Calculated properties

At the DFT (PBE) level, Hf5NbN6 (P-3m1) (-1% biaxial strain in the (0001) plane) shows a density of states within about 0.4 eV of the Fermi energy of 0.320 states/eV per atom, an energy relative to the unstrained structure of 3.634 meV atom⁻¹ and a mean in-plane stress σ$_{∥}$ (positive = tensile) of -4.753 GPa.
According to revPBE, δ-molybdenum mononitride (P6$_{3}$mc, no. 186) has a density of states within about 0.4 eV of the Fermi energy of 0.404 states/eV per atom.
According to DFT (PBEsol), Ti$_{4}$Co$_{7}$Ge$_{3}$Si$_{3}$ (R3m, no. 160) (under biaxial strain of -3% in the (0001) plane, other dimensions fixed) (remark: doubtful: the average over energy may be far from the value at the Fermi level itself, and can even change the other way) has a density of states within about 0.4 eV of the Fermi energy of 0.714 states/eV per atom.
At the PW91 level, pyrite palladium diselenide (uniaxial strain ∥ [111]: -3%, transverse dimensions constant) shows a density of states within about 0.4 eV of the Fermi energy of 0.560 states/eV per atom.
At the DFT (PBE) level, CoRu3Si8 (Pm-3m) shows a density of states within about 0.4 eV of the Fermi energy of 0.539 states/eV per atom.
According to DFT (LDA), CuAl$_{2}$O$_{4}$ (copper aluminate) (Fd-3m, no. 227) (in the unit cell of CuGa$_{2}$O$_{4}$) has a density of states within about 0.4 eV of the Fermi energy of 0.542 states/eV per atom, a spin polarization near the Fermi level of -58.12 % and a maximum spin magnetic moment on a single atom of 0.613 Bohr magnetons.
According to DFT (r2SCAN), CuSe (copper(II) selenide) (Cmcm, no. 63) (uniaxial strain ∥ [001]: +2.25%, transverse dimensions constant) has a density of states within about 0.4 eV of the Fermi energy of 0.336 states/eV per atom, an energy relative to the unstrained structure of 3.467 meV atom⁻¹ and a stress along the uniaxial loading direction (positive for tension) of 2.570 GPa.
At the DFT (PBE) level, CaFe2Se4 (I41/amd) shows a density of states within about 0.4 eV of the Fermi energy of 0.818 states/eV per atom and a maximum spin magnetic moment on a single atom of 1.532 Bohr magnetons.
According to DFT (PBEsol), AgGaTe2 (Pmn21) has a density of states within about 0.4 eV of the Fermi energy of 0.124 states/eV per atom and an energy difference ΔE with respect to the I-42d ordered configuration of 56.79 meV atom⁻¹.
At the DFT (r2SCAN) level, Ti$_{2}$CN (R-3m, no. 166) shows a density of states within about 0.4 eV of the Fermi energy of 0.305 states/eV per atom and an energy difference ΔE with respect to the P-3m1 ordered configuration of -20.77 meV atom⁻¹.
At the DFT (PBEsol) level, Hf$_{3}$Ti$_{5}$Si$_{8}$ (hafnium titanium silicide) (Pmm2, no. 25) (at p = 10 GPa) shows a density of states within about 0.4 eV of the Fermi energy of 0.503 states/eV per atom.
At the DFT (LDA) level, Nb2WMoS8 (Pmm2) (+2% biaxial strain in the (010) plane) shows a density of states within about 0.4 eV of the Fermi energy of 0.389 states/eV per atom.
At the AM05 level, NbWHf2Ge8 (Pmmm) (same cell size and shape as NbWMo2Ge8) shows a density of states within about 0.4 eV of the Fermi energy of 0.385 states/eV per atom.
At the DFT (PBEsol) level, GeBiSbTe4 (C2/m) ((001) plane strained biaxially by -2.4%) (remark: doubtful: the average over energy may be far from the value at the Fermi level itself, and can even change the other way) shows a density of states within about 0.4 eV of the Fermi energy of 0.451 states/eV per atom.
At the LAK level, La3FeAl2O9 (P4/mmm) shows a density of states within about 0.4 eV of the Fermi energy of 0.054 states/eV per atom and a spin polarization near the Fermi level of -36.27 %.
At the optB88-vdW level, AlB$_{7}$P$_{8}$ (Imm2, no. 44) (at p = 1.5 GPa) shows a density of states within about 0.4 eV of the Fermi energy of 0.051 states/eV per atom.
At the DFT (LDA) level, hexagonal FeGe (P6/mmm) (no spin) (remark: doubtful) shows a density of states within about 0.4 eV of the Fermi energy of 1.485 states/eV per atom.
At the DFT (PBE) level, ZrMo$_{2}$N$_{3}$ (zirconium molybdenum nitride) (P6$_{3}$22, no. 182) (-1.2% biaxial strain parallel to (11-20)) shows a density of states within about 0.4 eV of the Fermi energy of 0.402 states/eV per atom.
According to DFT (PBE), ZrTa$_{2}$Nb$_{3}$N$_{6}$ (zirconium tantalum niobium nitride) (C2/m, no. 12) (at p = 12 GPa) has a density of states within about 0.4 eV of the Fermi energy of 0.413 states/eV per atom.
At the rVV10 level, CrGa$_{4}$ intermetallic (Im-3m, no. 229) shows a density of states within about 0.4 eV of the Fermi energy of 0.148 states/eV per atom.
According to DFT (PBE), NiMn intermetallic (P4/mmm, no. 123) (in the unit cell of PtMn) has a density of states within about 0.4 eV of the Fermi energy of 0.847 states/eV per atom and a maximum spin magnetic moment on a single atom of 3.591 Bohr magnetons.
According to DFT (PBEsol), TiNb$_{2}$N$_{3}$ (titanium niobium nitride) (P4/mmm, no. 123) (strained +1.12% in shear between [110] and [001]) has a density of states within about 0.4 eV of the Fermi energy of 0.464 states/eV per atom, an energy relative to the unstrained structure of 0.358 meV atom⁻¹ and a shear stress σ$_{s}$ of 1.105 GPa.
At the DFT (LDA) level, ZrNbRu$_{2}$Si$_{2}$ (zirconium niobium ruthenium silicide) (Pm, no. 6) shows a density of states within about 0.4 eV of the Fermi energy of 0.629 states/eV per atom.
At the DFT (PBEsol) level, Ru7Rh2Pt5 (P3m1) shows a density of states within about 0.4 eV of the Fermi energy of 1.172 states/eV per atom.
According to DFT (PBE), In$_{3}$Ga$_{3}$N$_{4}$As$_{2}$ (P3m1, no. 156) has a density of states within about 0.4 eV of the Fermi energy of 0.080 states/eV per atom.
At the DFT (r2SCAN) level, TiTaNb$_{5}$Ru$_{7}$ intermetallic (Amm2, no. 38) shows a density of states within about 0.4 eV of the Fermi energy of 0.755 states/eV per atom.
At the DFT (r2SCAN) level, WTiO4 (Pmn21) (+1.2% shear strain between [010] and [001]) (remark: doubtful: the average over energy may be far from the value at the Fermi level itself, and can even change the other way) shows a density of states within about 0.4 eV of the Fermi energy of 0.404 states/eV per atom.
According to PW91, Li (Im-3m) (started as I-43d) has a density of states within about 0.4 eV of the Fermi energy of 0.476 states/eV per atom and an energy relative to the body-centred cubic (bcc) structure of 0.10 meV atom⁻¹.
At the PBE+SOC level, Hf$_{3}$Ni$_{2}$Si$_{3}$ (hafnium nickel silicide) (Cmcm, no. 63) (+0.5% biaxial strain parallel to (001)) shows a density of states within about 0.4 eV of the Fermi energy of 0.476 states/eV per atom.
According to DFT (r2SCAN), Ca$_{3}$Ru$_{2}$O$_{7}$ (bilayer calcium ruthenate) (I4/mmm, no. 139) has a density of states within about 0.4 eV of the Fermi energy of 0.224 states/eV per atom, a spin polarization near the Fermi level of -78.53 % and a maximum spin magnetic moment on a single atom of 1.450 Bohr magnetons. Measurements on Ca3Ru2O7 (orthorhombic bilayer Ruddlesden-Popper, Cmc21) find an ordered moment of 1.95 μB (single crystal, for Ru, vibrating sample magnetometry).
At the PBE+U level, CaMg$_{4}$Sc intermetallic (R3m, no. 160) shows a density of states within about 0.4 eV of the Fermi energy of 0.957 states/eV per atom.
According to DFT (r2SCAN), Mg$_{10}$GeBi (C2, no. 5) (+2.4% biaxial strain parallel to (001)) has a density of states within about 0.4 eV of the Fermi energy of 0.411 states/eV per atom.